Q: What does GW (G₀W₀@LDA) give for LiH (Fm-3m) (at 10 GPa)?
A: The calculated E_g is 4.40 eV.

Experiment gives HfMo2 (hP24 (Ni2Mn type), P63/mmc) a band gap of 0 eV (a metal, no gap).
Task: estimate the TPSS result for HfMo2 (Fd-3m).
Answer: calculated E_g 0.00 eV

Q: What does DFT-LDA give for NaSbF6 (Fm-3m) (at 6 GPa)?
A: The calculated E_g is 4.92 eV.

Task: estimate the HSE06@PBE result for Li2NaF3 (Immm).
Answer: calculated E_g 9.79 eV

Q: What does GW (G₀W₀@LDA) give for rutile-type magnesium hydride?
A: The calculated E_g is 5.43 eV.

Task: estimate the hybrid DFT (HSE06) result for NiAsSe (P2_13).
Answer: calculated E_g 0.00 eV

Task: estimate the HSE06@PBE result for B2PSb (R3m) (+1% biaxial strain in the (0001) plane).
Answer: calculated E_g 1.03 eV

As measured, Ag (Fm-3m) has a band gap of 0 eV (a metal, no gap).
Q: What does DFT (PBE) give for silver?
A: The calculated E_g is 0.00 eV.